First-principles data

DFT (PBEsol) predicts that Co4Cu3Pd (space group P-6m2) has a crystallographic density Dx of 9.707 g cm⁻³, an average nearest-neighbor distance ⟨dNN⟩ of 2.480 Å, a lattice parameter a of 5.008 Å, a unit-cell edge length c of 4.197 Å and a mean distance d_avg of the 12 nearest atoms from the Cu site of 2.523 Å.
DFT (PBEsol) gives fcc Co (parallel spin alignment) a lattice parameter a of 3.460 Å, a crystallographic density Dx of 9.448 g cm⁻³ and an average nearest-neighbor distance ⟨dNN⟩ of 2.447 Å. Experiment gives Co (fcc, Fm-3m) a = 3.544 Å (high-temperature phase) and a density of 8.8 g/cm³ (298 K).
DFT (r2SCAN) gives RuNb11 (space group Immm, #71) (ε_[010] = -3%, uniaxial) a cell volume per atom of 17.3 Å^3/atom.
DFT (r2SCAN) gives Al4Nb3 (space group Immm, #71) a formation energy per atom of -0.29 eV atom⁻¹.
DFT (PBEsol) gives AlCr2TiC2 (space group P6_3/mmc, #194) ([11-20]–[0001] shear strain: +2.25%) a magnetic moment of 0.24 μ_B/atom.
DFT (r2SCAN) predicts that TaLu2AlO7 (space group Cmcm, #63) has a crystallographic density Dx of 8.314 g cm⁻³, an average nearest-neighbor distance ⟨dNN⟩ of 2.036 Å, a lattice parameter a of 7.500 Å, a unit-cell parameter b of 10.26 Å, a unit-cell edge length c of 6.956 Å and a mean distance d_avg of the 8 nearest atoms from the Al site of 2.387 Å.
AFQMC gives BaSrSTe (space group R3m) a cohesive energy of 4.441 eV atom⁻¹.
DFT (r2SCAN) predicts that CsHI2 (space group I4/mcm, #140) has an average electron effective mass of 0.67 mₑ.
hybrid DFT (HSE06) predicts that Fe2RuSr3S9 (space group P-3m1, #164) (remark: doubtful) has a largest local magnetic moment (spin contribution) of 3.664 μ_B.
PET-MAD-S 1.6 (machine-learned potential) predicts that IrGa (space group P63/mmc) has a formation energy per atom of -0.23 eV atom⁻¹. In experiments on IrGa (Pm-3m), the formation enthalpy is -86.6 kJ/mol (298 K, direct synthesis calorimetry).
DFT (PBEsol) predicts that ZnCu2Br2I2 (space group P1, #1) (remark: without LO-TO splitting) has a highest phonon wavenumber at q = 0 (without LO–TO splitting) of 198 cm-1.
DFT (PBEsol) gives Heusler Ni2MgSb a crystallographic density Dx of 7.715 g cm⁻³, an average nearest-neighbor distance ⟨dNN⟩ of 2.641 Å, a lattice parameter a of 6.099 Å and a mean distance d_avg of the 8 nearest atoms from the Mg site of 2.641 Å. When Ni2MgSb (Fm-3m) is measured, a = 6.05 Å (L2_1).
DFT (PBEsol) gives W2Au10Zn3Pd (space group Amm2) a DOS within ~0.4 eV of EF of 0.486 states/eV per atom.
r2SCAN+D3(BJ) gives NaCuBi2O2S2 (space group P-4m2) a strong-absorption onset (α = 10 μm⁻¹) of 2.395 eV, a R(589 nm) of 29.54 %, a n at 589 nm of 3.369, a k (589 nm) of 0.191, a n at 193 nm of 1.927 and a k (193 nm) of 2.180.
DFT (PBEsol) predicts that ZnPd4Sr2Ge3 (space group P-4m2, #115) has a cell volume per atom of 19.2 Å^3/atom.
hybrid DFT (HSE06) gives InFeRuNb (space group F-43m, #216) (-1.5% equibiaxial strain in (001)) a calculated direct band gap of 1.274 eV, a strain energy of 8.253 meV atom⁻¹ and an average in-plane normal stress (+ tensile, − compressive) of -5.935 GPa.
DFT (LDA) gives PuGa (space group P4/mmm) (remark: not the ground state) a cell volume per atom of 18.6 Å^3/atom.
hybrid DFT (HSE06) predicts that MnLa2CdO6 (space group R3, #146) (R3 ordering, 71% unlike pairs) has a magnetic moment of 0.30 μ_B/atom.
DFT (PBEsol) gives PtIrGdCa (space group Amm2, #38) a largest local magnetic moment (spin contribution) of 6.792 μ_B.
DFT (PBEsol) gives Ir2FeCr (space group Pmmm, #47) (+2% equibiaxial strain in (001)) (remark: doubtful) a lattice parameter a of 2.703 Å, a unit-cell parameter b of 3.680 Å, a unit-cell edge length c of 5.268 Å, a crystallographic density Dx of 15.60 g cm⁻³, an average nearest-neighbor distance ⟨dNN⟩ of 2.633 Å and a shortest bond length from Cr to its first coordination sphere of 2.634 Å.
HISS gives Ag4Au3Sr2 (space group Fmmm, #69) a cell volume per atom of 22.2 Å^3/atom.
PET-OMAD-S (machine-learned potential) predicts that NbW4PtAl2 (space group Pm) (remark: without LO-TO splitting) has a highest phonon wavenumber at q = 0 (without LO–TO splitting) of 355 cm-1.
AM05 predicts that MgAg2GeTe4 (space group C2) (remark: doubtful: it includes the strain energy of another functional's geometry) has a relative energy E_rel (reference: I-42m ordering) of -7.035 meV atom⁻¹.
r2SCAN+D3(BJ) gives Mo3NbSe6Te2 (space group Cm, #8) a lattice parameter a of 27.46 Å, a unit-cell parameter b of 3.366 Å, a unit-cell edge length c of 5.873 Å, a crystallographic density Dx of 6.944 g cm⁻³, an average nearest-neighbor distance ⟨dNN⟩ of 2.570 Å and a conventional unit-cell parameter β of 102.1 °.